Task: estimate the DFT-r2SCAN result for the orthorhombic W2MoSi6(001) surface (C222) (film thickness 19.9 Å).
Answer: work function 4.23 eV

Task: estimate the DFT-PBEsol result for the trigonal Ti3CN2(10-10) surface (P-3m1) (film thickness 10.5 Å).
Answer: work function 3.54 eV

Task: estimate the PBE+D3(BJ) result for an isolated sheet of monoclinic HgPBr (Cm) (N = 5 layers) (remark: doubtful).
Answer: work function 3.37 eV

Q: What does WC give for a (110) film of K (about 11 Å thick)?
A: The work function is 2.40 eV.

Q: What does rev-vdW-DF2 give for an isolated sheet of orthorhombic tantalum nickel sulfide (Cmcm) (N = 2 layers)?
A: The work function is 5.66 eV.

Task: estimate the PBE+rVV10L result for the cubic ReSTe(001) surface (F-43m) (film thickness 10.2 Å).
Answer: work function 4.66 eV

Q: What does DFT (LDA) give for an isolated sheet of monoclinic GeSSe (P2/m) (1-layer)?
A: The work function is 5.76 eV.

When FeSi2 (Cmce) is measured, the work function is 4.7 eV (film, ultraviolet photoelectron spectroscopy).
Q: What does RPBE give for the (111) surface of FeSi2 (Fm-3m) (6.2 Å film)?
A: The work function is 4.99 eV.

Task: estimate the DFT-PBEsol result for the trigonal CoPtCu(11-20) surface (P3m1) (film thickness 5.3 Å).
Answer: work function 4.80 eV

Task: estimate the rev-vdW-DF2 result for an isolated sheet of rhombohedral B2CTe (R3m) (1-layer) (remark: doubtful).
Answer: work function 3.19 eV

Task: estimate the DFT-PBE result for the orthorhombic MoCr2Si6(001) surface (C222) (film thickness 12.9 Å) (remark: doubtful).
Answer: work function 4.28 eV

Task: estimate the DFT-r2SCAN result for the orthorhombic nickel diantimonide(010) surface (Pnnm) (film thickness 12.8 Å).
Answer: work function 4.64 eV

Q: What does DFT (LDA) give for the (10-10) surface of Ta2NbN3 (P-62c) (9.1 Å film)?
A: The work function is 4.64 eV.

Task: estimate the PW91 result for the orthorhombic VCoAg(100) surface (Imm2) (film thickness 5.9 Å) (remark: doubtful).
Answer: work function 4.25 eV

Task: estimate the DFT (LDA) result for the (100) surface of BaPtSi3 (I4mm) (4.4 Å film).
Answer: work function 3.39 eV

Q: What does DFT (LDA) give for the trigonal IrPtAl3(11-20) surface (P3m1) (film thickness 8.4 Å)?
A: The work function is 5.00 eV.